formula & symmetry & system & theory & remark & result & observed \\
\hline
Pd2Zn & Pnma, No. 62 & neutral palladium monovacancy (site 1 of 2), 24-atom cell & DFT-PBE & - & density of states within about 0.4 eV of the Fermi level 0.367 states/eV per atom & - \\
LaTaO4 (lanthanum orthotantalate) & P2/c, No. 13 & (010) face, 5.7 Å film & vdW-DF-C09 & - & ionization potential 6.72 eV & - \\
alpha-germanium monoselenide & - & freestanding sheet, 2 layers & optB88-vdW & doubtful & cleavage energy 0.51 J/m2 & - \\
Pt2Ga3 & P-3m1, No. 164 & neutral gallium monovacancy (6-fold site), 30-atom cell, Pt-rich & DFT (r2SCAN) & doubtful & formation energy -0.02 eV & - \\
rock-salt MgSe & Fm-3m & - & PET-OMAD-S (machine-learned potential) & - & formation energy -1.27 eV/atom & formation enthalpy = -272.3 kJ/mol, or -1.411 eV/atom (rocksalt, 298 K) \\
rock-salt CaTe & Fm-3m & (110) surface, 20.0 Å film & hybrid DFT (HSE06) & - & electron affinity 2.65 eV & CaTe (Fm-3m): electron affinity = 3.53 eV (temperature dependence of conductivity and thermionic emission) \\
CdSnO3 (cadmium metastannate) & C2/m, No. 12 & (001) face, 14.1 Å film & HSE06@PBE & - & computed band gap 2.27 eV & bulk CdSnO3 (perovskite): band gap = 3.0 eV \\
delafossite copper indium oxide & R-3m, No. 166 & - & mBJ & - & computed widest gap near the Fermi level 0.661 eV; computed gap between filled and empty levels 0.661 eV & - \\
Cs2CdSeSO6 & R3m, No. 160 & - & DFT-PBEsol & - & transverse speed of sound in a polycrystal 1.930 km/s; elastic Debye temperature 245.1 K & - \\
SnGeSiN4 & Imma, No. 74 & gallium replacing germanium, 1 in 4 & DFT (r2SCAN) & - & net spin moment of the cell 0.966 μB; largest spin moment on one atom 0.106 μB & - \\
Mg5ZnSe6 & P4/mmm, No. 123 & - & DFT-PBEsol & - & lattice constant a 3.835 Å; lattice constant c 16.25 Å & - \\
WMoSe2Te2 & P3m1 & As substituting for Se (next to 3 W), 25% As & DFT (r2SCAN) & doubtful: the moment doesn't fit the electron count, so bands are partly filled on this k-mesh & net spin moment of the cell 0.569 μB; largest spin moment on one atom 0.260 μB & - \\
Na2BaMgPNO8 & P3, No. 143 & - & r²SCAN+rVV10 & - & electron effective mass 0.62 m_e & - \\
alpha-MgCl2 & R-3m & neutral Mg vacancy, under +2% of biaxial strain in the (0001) plane, 36-atom cell & PBE+D3(BJ) & - & mean outward shift of the defect site's first shell of neighbours 0.022 Å; largest shift of a host atom 0.090 Å & - \\
CoNiSi4 & R-3m, No. 166 & neutral antisite silicon on the nickel sublattice, 24-atom cell & DFT-PBEsol & - & mean outward shift of the defect site's first shell of neighbours 0.094 Å; largest shift of a host atom 0.097 Å & - \\
ordered Ge0.5Sn0.5O2 & Cmmm, No. 65 & (010) face, 6.6 Å film & DFT (LDA) & - & computed smallest direct gap 1.188 eV & - \\
beta-cuprous chloride & - & (11-20) face, 5.7 Å film & DFT-PBE & - & electron affinity 3.39 eV & - \\
LaNiSi & I41md, No. 109 & (100) face, 10.5 Å film & DFT (r2SCAN) & - & density of states within about 0.2 eV of the Fermi level 0.710 states/eV per atom & - \\
In (indium metal) & - & film, in (0001) orientation,, about 14 Å thick & DFT-PBE & - & density of states within about 0.2 eV of the Fermi level 0.586 states/eV per atom & - \\
NbWS4 & Cm & sheet, 2 layers & PBE+D3(BJ) & - & cleavage energy 0.62 J/m2 & - \\
HfTaB4 & Immm, No. 71 & - & PET-OMat-S (machine-learned potential) & - & shear modulus (Hill average) 227.8 GPa; Young's modulus (Hill average) 532.6 GPa; highest zone-centre vibration of the computed cell 800.6 cm⁻¹; energy of mixing from HfB2 and TaB2 in the P6/mmm structure -28.99 meV/atom; Poisson's ratio (Hill average) 0.169; longitudinal speed of sound in a polycrystal 6.997 km/s & - \\
AlN & F-43m & Ge substituting for Al, 1 in 27 & LAK & doubtful: it includes the strain energy of another functional's geometry & substitution energy 4.89 eV & - \\
Mo2C & Pbcn & - & DFT-PBEsol & - & density of states within about 0.4 eV of the Fermi level 0.561 states/eV per atom & - \\
Fe2SeTe & P4mm & sheet, 2 layers & rev-vdW-DF2 & - & density of states within about 0.2 eV of the Fermi level 0.694 states/eV per atom; spin polarisation near the Fermi level -1.37 %; largest spin moment on one atom 1.760 μB & - \\